Computed values

Within DFT (r2SCAN), HfO2 (Pbcn, No. 60) is found to have an electron density of states mass of 1.5 m_e, an effective density of conduction states at 300 K of 4.7e+19 per cm³, a distance to the next conduction band of 0.00 eV, a hole mass of 3.3 m_e, a hole density of states mass of 3.4 m_e and an effective density of valence states at 300 K of 1.5e+20 per cm³. Within DFT (r2SCAN), Fe2Al (Pnma, No. 62) is found to have an elastic constant (C44) of 91.5 GPa, an elastic constant (C55) of 36.8 GPa and an elastic constant (C66) of 77.8 GPa. CsVPS5 (P-1, No. 2) was studied in r2SCAN+rVV10, where its magnetisation equals 0.057 T. WFeB2 (Amm2, No. 38) was studied in DFT (r2SCAN), where its nearest neighbours (B–B) equals 1.83 Å, its nearest neighbours (Fe–B) equals 2.23 Å and its nearest neighbours (W–B) equals 2.27 Å. Within DFT (r2SCAN), Cs2HPO4·2H2O (P21/c, No. 14) is found to have a volume of 13.6 Å³/atom. As measured, it has a volume of 13.44 Å³/atom (100 K, diffraction). C6H7NS (Pc, No. 7) was studied in r2SCAN+rVV10, where its electrons per atom (filled shells, S 3p) equals 4.5 and its band centre from the valence band top (filled shells, S 3p) equals -1.58 eV. Within DFT (r2SCAN), Au5GaAl (Imma, No. 74) is found to have a plasma frequency of 5.81 eV, a rms Fermi velocity of 8.66 ×10⁵ m/s, a resistivity times mean free path of 13.4 ×10⁻¹⁶ Ω m², a lowest plasma frequency of 5.71 eV, a highest plasma frequency of 5.94 eV and a resistivity times mean free path along best axis of 12.8 ×10⁻¹⁶ Ω m². HfPd5Sb (P4/mmm, No. 123) was studied in DFT (r2SCAN), where its states at the Fermi level equals 0.30 per eV per atom. Within r2SCAN+rVV10, GaSn4Sb5 (R3m, No. 160) is found to have an electrons per atom (filled shells, Ga 4s) of 1.2, a band centre from the valence band top (filled shells, Ga 4s) of -7.23 eV, an electrons per atom (filled shells, Ga 4p) of 2.0, an electrons per atom (filled shells, Sn 5s) of 1.6, a band centre from the valence band top (filled shells, Sn 5s) of -7.12 eV and an electrons per atom (filled shells, Sn 5p) of 2.4. Within DFT (r2SCAN), La4Pd12P (I4mm) is found to have a mean Bader charge (La) of 1.54 e, a mean Bader charge (Pd) of -0.49 e and a mean Bader charge (P) of -0.27 e. Within DFT (r2SCAN), Zr4InAsN2 (P-6m2, No. 187) is found to have a resistivity times mean free path along worst axis of 29.1 ×10⁻¹⁶ Ω m². K2CoBr2Cl4 (C2/m, No. 12) was studied in r2SCAN+U+rVV10, where its net moment equals 0.11 μB/atom. YPtAl3 (Pnma, No. 62) was studied in DFT (r2SCAN), where its interband ε2 (3 eV) equals 16 and its interband ε2 (5 eV) equals 8.6. Within DFT (r2SCAN), Pb2Cu(PO4)2 (C2/m) is found to have a nearest neighbours (P–O) of 1.53 Å, a nearest neighbours (Cu–O) of 1.92 Å and a nearest neighbours (Pb–O) of 2.46 Å. KSr2NpCl8 (Pmmm, No. 47) was studied in hybrid DFT (HSE06), where its computed band gap equals 3.81 eV. Within DFT (r2SCAN), V6Mn5Si (Immm, No. 71) is found to have a magnetisation of 0.048 T and a spin polarisation at Fermi level of 16 %.